DFT results

DFT (LDA) predicts that boron nitride (P-6m2, #187) has a mean electron mass of 0.84 m_e.

revPBE+D3(BJ) gives neutral antisite P on the Au sublattice in InAuAl2P4 (Pmm2, #25) (32-atom cell, chemical potentials of the pure elements) (remark: doubtful: it includes the strain energy of another functional's geometry) a defect formation energy of -0.86 eV.

revPBE predicts that the (0001) surface of α-gallium sesquioxide (6.7 Å thick film) (remark: doubtful: it includes the strain energy of another functional's geometry) has a surface energy of 1.10 J/m2.

PBEsol+D3(BJ) gives a neutral In-site vacancy (next to 1 P and 3 Sb) in In2GaP2Sb (P3m1, #156) (simulation box of 24 atoms) a largest spin moment on one atom of 0.076 μB.

DFT-PBE predicts that a neutral Ge vacancy (next to 2 Ge, 2 Mo, 3 Si and 3 W) in WMoGe2Si2 (Amm2) (36-atom cell, from the pure elements) has a defect formation energy of 1.65 eV.

DFT-PBEsol predicts that Ge2SiC (P3m1, #156) has a lattice constant a of 3.495 Å, a lattice constant c of 12.05 Å, a density of 4.828 g/cm³, a mean distance to the nearest neighbour of 2.106 Å and a shortest distance between two atoms of 1.897 Å.

DFT-r2SCAN predicts that Cu3VSe2S2 (Cmm2) has a calculated band gap of 1.02 eV.

PW91 gives a two-dimensional structure of HfSeTe (P3m1, #156) (3 monolayers) (remark: doubtful) a work function of 4.91 eV.

r²SCAN+D3(BJ) predicts that a sheet of Sn4Se5S3 (Cm) (2 layers) has a hole mass (harmonic mean over directions) of 0.419 m_e.

rSCAN gives Bi substituting for Se (next to 3 Sn) in SnPtSe4 (P-3m1) (1 in 16) a density of states within about 0.4 eV of the Fermi level of 0.249 states/eV per atom.

DFT (LDA) predicts that the (100) surface of tetragonal rutile vanadium(IV) oxide (6.9 Å thick film) (remark: doubtful: it includes the strain energy of another functional's geometry) has a surface energy of 1.06 J/m2.

DFT-PBEsol gives HfZrTiN3 (P3m1, #156) a density of states within about 0.4 eV of the Fermi level of 0.342 states/eV per atom.

DFT-PBEsol gives a substitutional Ga impurity at the Mg site in KMgAs (P6_3mc, #186) (on 1 of 8 sublattice sites) a lattice constant a of 4.438 Å, a lattice constant c of 11.31 Å, a mean distance from the doped site to its 3 nearest neighbours of 2.532 Å and a change in volume per atom of -0.633 %.

r²SCAN0 predicts that a substitutional Si impurity at the Ga site (site 4 of 4) in ordered GaTe0.25Se0.75 (P3m1, #156) (25% Si-doped) (remark: doubtful) has a net spin moment of the cell of 0.250 μB and a largest spin moment on one atom of 0.072 μB.

DFT-PBE predicts that Cs2PbCdBr6 (P4/mmm, #123) has an energy of formation of -1.36 eV/atom.

DFT-PBEsol gives a substitutional S impurity at the N site (site 1 of 2) in beta-trisilicon tetranitride (P6_3/m, #176) (on 1 of 16 sublattice sites) a calculated widest gap near the Fermi level of 3.126 eV and a calculated gap between filled and empty levels of 0.000 eV. When undoped Si3N4 (amorphous) is measured, the band gap is 5.0 eV (stoichiometric).

DFT-PBE gives a neutral In-site vacancy (site 3 of 5) in ordered InP0.8As0.2 (Cm, #8) (simulation box of 30 atoms) (remark: doubtful: the moment doesn't fit the electron count, so bands are partly filled on this k-mesh) a net spin moment of the cell of 1.305 μB and a largest spin moment on one atom of 0.227 μB.

DFT-PBE gives the (110) surface of Fe2Co2PtNi (P4/mmm, #123) (6.1 Å thick film) (remark: doubtful) a spin polarisation near the Fermi level of -66.27 %.

DFT-PBEsol predicts that HfGeSi4N8 (Pm, #6) has a volume of 11.8 Å³/atom.

DFT-PBEsol gives a neutral Al-site vacancy in Ga3AlPAs3 (Pm, #6) (32-atom cell, chemical potentials of the pure elements) a defect formation energy of 3.92 eV.

DFT-PBE predicts that neutral antisite Ga on the In sublattice (site 2 of 2) in ScIn2GaO6 (R3, #146) (40-atom cell, chemical potentials of the pure elements) has a defect formation energy of -0.32 eV.

DFT (LDA) gives a substitutional P impurity at the S site (6-fold site) in a sheet of GeBi2S2Te2 (on 1 of 8 sublattice sites) (remark: doubtful) a work function of 5.77 eV.

PW91 gives the (101) surface of CuAl2-type AgIn2 (13.4 Å thick film) a work function of 4.04 eV.

PET-OMAD-S (machine-learned potential) predicts that wurtzite BP (P63mc) has a volume of 11.6 Å³/atom. As measured, BP (F-43m) has a volume of 11.77 Å³/atom (diffraction).